Simulation summary

tetragonal ordered In0.5Al0.5P [P-4m2, No. 115], +3% biaxial strain in the (100) plane, other dimensions held by r²SCANh → calculated energy gap 2.01 eV [experiment: In0.5Al0.5P (alloy, F-43m): smallest direct gap = 2.69 eV (film, 5 K)]
monoclinic Cd2Na2Cs2Te3Se [C2, No. 5] by optB88-vdW → electron effective mass m* 0.15 m_e
monoclinic Si3C2 [Cm, No. 8] by r²SCAN+D4 → calculated energy gap 0.00 eV
tetragonal TaBa2O4 [I4/mmm, No. 139], at 2 GPa by HSE06 (remark: without LO-TO splitting) → highest phonon wavenumber at q = 0 (without LO–TO splitting) 557 1/cm